Calculated properties

| compound | symmetry | case | measured | functional | remark | result |
|---|---|---|---|---|---|---|
| rhombohedral potassium niobate | - | v<sub>K</sub><sup>0</sup> center, supercell of 35 atoms | - | PBE | - | net spin moment of the cell 0.988 μB; largest spin moment on one atom 0.052 μB |
| α-tin | - | Cu<sub>i</sub><sup>0</sup> center, supercell of 32 atoms | - | r2SCAN | - | density of states within about 0.4 eV of the Fermi level 0.133 states/eV per atom |
| Fe<sub>4</sub>Te<sub>3</sub>S<sub>5</sub> | R3 | - | - | PBE | doubtful | energy of mixing from FeTe2 and FeS2 in the Pa-3 structure 89.23 meV/atom |
| wurtzite AlN | P63mc | (10-10) surface, 13.5 Å film | bulk AlN (hexagonal, P63mc): band gap = 6.28 eV (0 K) | HSE06@PBE | - | calculated smallest direct gap 4.047 eV |
| BiP | R3m | (11-20) surface, 10.2 Å film | - | PW91 | - | electron affinity 4.23 eV |
| monoclinic gallium oxide | - | - | smallest direct gap = 4.9 eV (β, ARPES) | HSE06@PBE | - | calculated smallest direct gap 3.686 eV |
| Sc2AlIn3N6 | Cm | - | - | PBEsol | - | volume 14.1 Å³/atom |
| L21 FeCo<sub>2</sub>Si | - | - | a = 5.658 Å (L2_1) | PBEsol | - | lattice constant a 5.566 Å; density 7.774 g/cm³; mean distance to the nearest neighbour 2.410 Å; shortest distance between two atoms 2.410 Å |
| ScAu<sub>2</sub> | I4/mmm | - | formation enthalpy = -250.2 kJ/mol (high-temperature direct synthesis calorimetry) | PET-OMAD-S (machine-learned potential) | - | formation energy -0.85 eV/atom |
| PtAu | P-6m2 | (11-20) surface, 5.6 Å film | - | PBEsol | doubtful | density of states within about 0.2 eV of the Fermi level 0.937 states/eV per atom |
| H2CrO2 | Cmc21 | - | - | r²SCAN+rVV10 | not the ground state | volume 8.9 Å³/atom |
| Na<sub>4</sub>Li<sub>2</sub>MnBrCl<sub>7</sub> | Pmm2 | close dopant pair | - | r2SCAN | doubtful: it includes the strain energy of another functional's geometry | interaction energy of the pair (negative for attraction) 0.018 eV |
| BiSbTe<sub>3</sub> | - | freestanding sheet | - | PBE | - | lattice constant a 4.369 Å; lattice constant b 7.586 Å; height between the outermost atoms 7.525 Å |
| monoclinic BiAlCo2 | P21, #4 | - | - | PBEsol | doubtful | density of states within about 0.2 eV of the Fermi level 0.608 states/eV per atom |
| SrAu2O4 | I41/a | Rb substituting for Sr, 1 in 4 | - | r2SCAN | - | lattice constant a 6.303 Å; lattice constant c 10.23 Å; mean distance from the doped site to its 8 nearest neighbours 2.801 Å; change in volume per atom 2.913 % |
| 1T-Nb<sub>2</sub>CS<sub>2</sub> | P-3m1 | - | a = 3.269, c = 8.547 Å (diffraction) | PBE+D3(BJ) | - | lattice constant a 3.245 Å; lattice constant c 8.443 Å; density 5.648 g/cm³; mean distance to the nearest neighbour 2.326 Å; mean spacing of the layers 8.443 Å |